Computed values

BaCu2GeS4 in P3121 | HSE06 | calculated electronic band gap 2.39 eV [lab value: band gap = 2.47 eV (powder)]
WSeS (tungsten sulfoselenide) in #62 | HSE06 | calculated electronic band gap 1.55 eV [lab value: WSeS (P3m1): optical gap = 1.89 eV (film, 1 layer, 4 K, reflectance contrast and photoluminescence)]
ordered Zr0.5Ti0.5N in #166 | r2SCAN | calculated electronic band gap 0.00 eV
ordered Mg0.25Cd0.25Zn0.5Te in #82 | HSE06 | calculated electronic band gap 2.31 eV
Ag2CdGeO4 in Pmn21 | HSE06 | calculated electronic band gap 1.42 eV
Bi2Se2S in #62 | HSE06 | calculated electronic band gap 1.54 eV
ZrGe2O6 in Pbcn | HSE06 | calculated electronic band gap 4.87 eV
Y2MoO6 in C2/c | HSE06 | calculated electronic band gap 3.43 eV
PdPS (palladium phosphide sulfide) in #60 | DD-r2SCANH with spin-orbit coupling | calculated electronic band gap 1.53 eV [lab value: optical gap = 1.38 eV (single crystal, 298 K, optical transmission)]
CaY2Se2S2 in #10 | DD-RSH-CAM with spin-orbit coupling | calculated electronic band gap 2.82 eV
CdAlSbTe in #160 | HSE06 | calculated electronic band gap 1.62 eV
Sr3Al2As4 in #15 | HSE06 | calculated electronic band gap 1.80 eV
ZnHfN2 in #156 | G0W0 with spin-orbit coupling | calculated electronic band gap 3.32 eV
LaCdSbO in P4/nmm | HSE06 | calculated electronic band gap 1.33 eV
K2BaO2 in P-3m1 | DD-r2SCANH with spin-orbit coupling | calculated electronic band gap 4.92 eV
β-gallium oxide | an optimally tuned hybrid with spin-orbit coupling | calculated electronic band gap 5.12 eV [lab value: band gap = 4.9 eV (bulk)]
ordered Mg0.75Zn0.25Te in #215 | r2SCAN+rVV10 | calculated electronic band gap 2.41 eV
ZnTeO3 in Pbca | HSE06 | calculated electronic band gap 4.91 eV
ZnBe3Se4 in P-43m | DD-r2SCANH with spin-orbit coupling | calculated electronic band gap 3.93 eV
Sc3TiN4 in #65 | r2SCAN | calculated electronic band gap 0.00 eV
NiZnGa in #194 | r2SCAN | calculated electronic band gap 0.00 eV
CaV2O6 (calcium metavanadate) in #12 | r2SCAN+U | calculated electronic band gap 3.26 eV
BeAl2O4 (beryllium aluminate) in #62 | GW (G0W0 from r2SCAN) | calculated electronic band gap 9.98 eV [lab value: band gap = 9.0 eV (single crystal, 300 K, estimate from VUV reflection and luminescence excitation spectra)]
ordered Li2Ge1.5Si0.5O5 in #1 | DD-RSH-CAM with spin-orbit coupling | calculated electronic band gap 8.56 eV